{"formula": "Ta7Mo", "sg": "Cmmm", "xc": "PBEsol", "density of states within about 0.2 eV of the Fermi level [states/eV per atom]": 1.158}
{"formula": "monoclinic AlCoSi", "sg": "P21/m", "xc": "HISS", "density of states within about 0.2 eV of the Fermi level [states/eV per atom]": 0.361}
{"formula": "rhombohedral NbScP2", "sg": "R-3m", "xc": "TM", "density of states within about 0.2 eV of the Fermi level [states/eV per atom]": 0.376, "mean Fermi velocity [10⁵ m/s]": 4.870}
{"formula": "Sc4InB2S", "sg": "P-6m2", "xc": "HISS", "density of states within about 0.2 eV of the Fermi level [states/eV per atom]": 0.410}
{"formula": "monoclinic Al3GaN3As", "sg": "Cm", "case": "at 6 GPa", "xc": "PBEsol", "density of states within about 0.2 eV of the Fermi level [states/eV per atom]": 0.089}
{"formula": "tetragonal Al2AuNb", "sg": "P4/mmm", "case": "under biaxial strain of -2% in the (100) plane", "xc": "rMS-RPBEl", "density of states within about 0.2 eV of the Fermi level [states/eV per atom]": 0.353, "mean Fermi velocity [10⁵ m/s]": 4.868, "energy relative to the unstrained cell [meV/atom]": 10.23, "mean in-plane stress, positive in tension [GPa]": -4.965}
{"formula": "orthorhombic Rh2Ti", "sg": "Cmmm", "xc": "rSCAN", "density of states within about 0.2 eV of the Fermi level [states/eV per atom]": 0.643}
{"formula": "tetragonal SnCuRu", "sg": "P4/nmm", "xc": "MS-B86bl", "density of states within about 0.2 eV of the Fermi level [states/eV per atom]": 0.742}
{"formula": "tetragonal Al5Ni4Pt", "sg": "P4/mmm", "xc": "PBEsol", "density of states within about 0.2 eV of the Fermi level [states/eV per atom]": 0.408, "shear modulus (Hill average) [GPa]": 58.66, "Young's modulus (Hill average) [GPa]": 158.6, "elastic constant C11 [GPa]": 200.9, "elastic constant C12 [GPa]": 164.5, "elastic constant C13 [GPa]": 163.8, "expt.": "Al5Ni4Pt (alloy, Pm-3m): Young's modulus 184 GPa (scanning acoustic microscopy and depth-sensing indentation)"}
{"formula": "Nb5Cr", "sg": "P4/mmm", "xc": "HSE06", "density of states within about 0.2 eV of the Fermi level [states/eV per atom]": 0.982}
{"formula": "hexagonal Zr2Hf", "sg": "P-62m", "xc": "GAM", "density of states within about 0.2 eV of the Fermi level [states/eV per atom]": 0.908}
{"formula": "tetragonal LiY2Si2", "sg": "P4/mbm", "case": "same cell size and shape as Y2IrSi2", "xc": "HSE06", "remark": "doubtful", "density of states within about 0.2 eV of the Fermi level [states/eV per atom]": 0.397}